Calculated properties

* MgCaSrP2 (space group P3m1, no. 156): DFT-r2SCAN magnetic moment per atom 0.00 Bohr magnetons per atom
* Ta3Ga2 (space group P4/mbm), (100) surface: DFT-r2SCAN workfunction 4.06 eV
* ScRbTe2 (space group R-3m, no. 166): r2SCAN+rVV10 K0 35 GPa
* YGe3 (space group Cmcm, no. 63): DFT-PBEsol K0 83 GPa
* Nb3ZrN4 (space group Pm-3m, no. 221): DFT-r2SCAN volumetric mass density 8.00 g/cc, decomposition energy ΔEd (compound minus competing phases) 185 meV per atom, E_coh 6.82 eV per atom, DOS at EF 0.45 per eV per atom
* AlNbHf2 (space group Fm-3m, no. 225), (331)-oriented surface: DFT-r2SCAN specific surface energy 2.11 J/m2
* PtZrGe (space group Pnma, no. 62), treated as non-magnetic: DFT-HSE06 computed band gap 0.00 eV
* CaGeTe2 (space group R-3m, no. 166): the RPA on formation and cohesion (on r2SCAN's orbitals) energy of formation from the elements within the RPA -0.83 eV per atom, RPA cohesive energy 3.29 eV per atom
* Ba4SbAsO (space group I4mm, no. 107): the RPA on formation and cohesion (on r2SCAN's orbitals) RPA cohesive energy 3.93 eV per atom
* C12N2Br2F8 (space group P2_1/c, no. 14), (20-1)-oriented surface: r2SCAN+D4 specific surface energy 0.10 J/m2
* TlAsO2 (space group Cc, no. 9), (010)-oriented surface: DFT-r2SCAN specific surface energy 0.14 J/m2
* In3Pt2 (space group P-3m1, no. 164): DFT-r2SCAN formation energy per atom -0.60 eV per atom
* Sc2Ba3F12 (space group P4/mbm, no. 127): DFT-r2SCAN G-modulus 30 GPa, tensile modulus 77 GPa
* high-pressure Ama2 lithium tetrahydroborate: DFT-HSE06 computed direct gap Eg^dir 7.54 eV
* InAsO4·H2O (space group P-1, no. 2): DFT-HSE06 computed direct gap Eg^dir 4.44 eV
* MgPtBi (space group F-43m): DFT-r2SCAN volume per atom 22.5 Å^3/atom
* Ga2Mn5Si (space group I4/mmm, no. 139): DFT-r2SCAN formation energy per atom -0.21 eV per atom
* ZrVI6 (space group P-31m): r2SCAN+D4 volumetric mass density 4.85 g/cc, decomposition energy ΔEd (compound minus competing phases) -4 meV per atom
* beta-diantimony tetroxide: r2SCANh computed band gap 3.59 eV; vs measured: SbO2 (Pna21): band gap 3.26 eV (powder, UV-vis absorption at room temperature)
* lead hexafluorosilicate (PbSiF6) (space group R-3m, no. 166), (11-20)-oriented surface: DFT-r2SCAN valence band maximum below the vacuum level 9.59 eV
* SnGaSr (space group P6_3/mmc, no. 194): DFT-r2SCAN volumetric mass density 5.38 g/cc, decomposition energy ΔEd (compound minus competing phases) -15 meV per atom, E_coh 3.27 eV per atom, DOS at EF 0.17 per eV per atom
* YCrO3 (space group Pnma): r2SCAN+U volumetric mass density 5.73 g/cc, decomposition energy ΔEd (compound minus competing phases) -59 meV per atom; vs measured: density 5.746 g/cm³ (perovskite, from unit-cell volume)
* Ag4KF5 (space group I4/m, no. 87): DFT-HSE06 computed direct gap Eg^dir 2.24 eV
* V3B2 (space group P4/mbm), (201) surface: DFT-r2SCAN workfunction 4.52 eV